Simulation summary

When C12H14Ru (P212121) at ambient pressure is measured, the volume is 8.68 Å³/atom (100 K, diffraction). When C12H14Ru (space group P212121, no. 19) (under 4.5 GPa pressure) is calculated with rVV10, the volume per atom is 7.2 Å³ per atom.
When PbAg2SiO4 (space group I-4, no. 82) (under 4 GPa pressure) is calculated with rMGGAC, the computed minimum direct energy gap is 1.930 eV.
When Lu4CSeS (space group Imma) is calculated with PET-MAD-S 1.6 (machine-learned potential) (remark: without LO-TO splitting), the ω_max(Γ) is 435 cm⁻¹.
When Co6BGa2 (space group P-62m) (no spin) is calculated with PBEsol+SOC, the DOS within ~0.2 eV of EF is 1.815 states/eV per atom and the energy difference ΔE relative to the calculation started from ferromagnetic (FM) order is 60.10 meV per Co atom.
We ran GGA-PBEsol on Pt4Ca5 (space group C2/m, no. 12) ((001) biaxial strain, ε = +2.25%) (remark: doubtful: the k-mesh, or the interpolation on it, may be too coarse) and found that its DOS within ~0.2 eV of EF is 0.317 states/eV per atom.
We ran GGA-PBEsol on Ag2TlCsBr4 (space group I222, no. 23) and found that its orientationally averaged effective hole mass (harmonic average) is 0.729 m_0, its Hill-averaged shear modulus GH is 3.29 GPa, its modulus of elasticity (Hill average) is 8.95 GPa, its VRH Poisson's ratio is 0.359 and its vL (polycrystal) is 1.676 km/s.
We ran HSE on Hg4CdSeTe4 (space group Imm2, no. 44) ((001) biaxial strain, ε = -3%) and found that its strain energy per atom is 8.690 meV/atom and its mean in-plane stress σ∥ (positive = tensile) is -1.393 GPa.
When Cu2CaGeS2Se2 (space group C2) is calculated with HSE, the computed band gap Eg is 2.20 eV.
We ran PET-OMat-S (machine-learned potential) on Ga2In3P2As3 (space group Imm2, no. 44) and found that its θD from the mean sound velocity is 284.3 K.
When CoPd7 (space group Fm-3m) is calculated with HSE12, the DOS within ~0.2 eV of EF is 0.382 states/eV per atom, the spin polarization near EF is -63.10 %, the Hill-averaged shear modulus GH is 60.39 GPa, the modulus of elasticity (Hill average) is 161.8 GPa, the c11 is 219.3 GPa and the c12 is 142.3 GPa.
When RuSe2 (Pa-3) is measured, the volume is 17.42 Å³/atom (diffraction). When RuSe2 (space group P42/mnm, no. 136) is calculated with r²SCAN, the volume per atom is 20.3 Å³ per atom.
When Lu2Mo2C3 (space group C2/m) is calculated with MGGAC, the DOS within ~0.2 eV of EF is 0.299 states/eV per atom.
When Ni2Mg2Si3 (space group C2/m, no. 12) (under uniaxial strain of +1% in the [100] direction) is calculated with r²SCAN, the lattice constant a is 9.273 Å, the lattice constant b is 3.766 Å, the c-axis length is 6.291 Å, the mass density is 4.251 g/cm^3, the mean nearest-neighbour distance is 2.381 Å and the minimum first-shell distance around Mg is 2.578 Å.
In experiments on PtSn4 (Ccce), the volume is 23.39 Å³/atom (diffraction). We ran GGA-PBEsol on PtSn4 (space group Ccce) and found that its volume per atom is 23.3 Å³ per atom.
When SnNi10SiSe4 (space group Cmmm, no. 65) (under uniaxial strain of -1.6% in the [001] direction) is calculated with r²SCAN+rVV10, the DOS within ~0.4 eV of EF is 0.567 states/eV per atom, the strain energy per atom is 1.520 meV/atom and the uniaxial tensile stress (negative in compression) is -2.226 GPa.
We ran HSE on Fe6BP2 (space group P-62m, no. 189) (ferromagnetically ordered) and found that its DOS within ~0.2 eV of EF is 0.225 states/eV per atom, its spin polarization near EF is -24.22 % and its maximum atom-resolved spin moment is 2.875 μB.
We ran MN15-L on monoclinic NbInO4 and found that its optical absorption threshold at 10 per micron is 4.464 eV, its reflectivity R(λ = 589 nm) is 14.79 %, its real refractive index (589 nm) is 2.250, its k at 589 nm is 0.000, its real refractive index (193 nm) is 2.042 and its k at 193 nm is 1.349.
We ran r²SCAN+D3(BJ) on Cd2CaSrO4 (space group I4/mmm, no. 139) and found that its DOS within ~0.2 eV of EF is 0.068 states/eV per atom.
When Al4NiPtRu2 (space group P4mm, no. 99) is calculated with HSE, the DOS within ~0.2 eV of EF is 0.237 states/eV per atom, the Hill-averaged shear modulus GH is 103.8 GPa, the modulus of elasticity (Hill average) is 266.0 GPa, the c11 is 307.8 GPa, the c12 is 173.3 GPa and the c13 is 118.4 GPa.
When CdClI (space group P-1, no. 2) (ordered Cm structure with 58% unlike-atom pairs) is calculated with rev-vdW-DF2, the volume per atom is 31.6 Å³ per atom.
We ran rVV10 on C10H10Br2CdN6O2 (space group P-1) (on the lattice of C10H10Cl2CdN6O2) and found that its mean nearest-neighbour distance is 1.288 Å and its mean Br-site bond distance (CN = 6) is 2.757 Å.
In the lab, WCaBa2O6 (I4/m) shows a band gap of 3.6 eV (powder, diffuse reflectance). We ran HSE on WCaBa2O6 (space group C2/m, no. 12) and found that its computed minimum direct energy gap is 4.399 eV.
We ran EAM (force field) on Co3Pt2Fe3 (space group P-4m2, no. 115) and found that its c44 is 91.68 GPa, its VRH Poisson's ratio is 0.396, its vL (polycrystal) is 4.230 km/s, its speed of sound (shear waves, polycrystal) is 1.755 km/s and its θD from the mean sound velocity is 259.2 K.
We ran r²SCAN+rVV10 on CoTaSe5 (space group Cmcm, no. 63) (under uniaxial strain of +1.5% in the [100] direction) and found that its DOS within ~0.4 eV of EF is 0.589 states/eV per atom, its strain energy per atom is 1.629 meV/atom and its uniaxial tensile stress (negative in compression) is 1.716 GPa.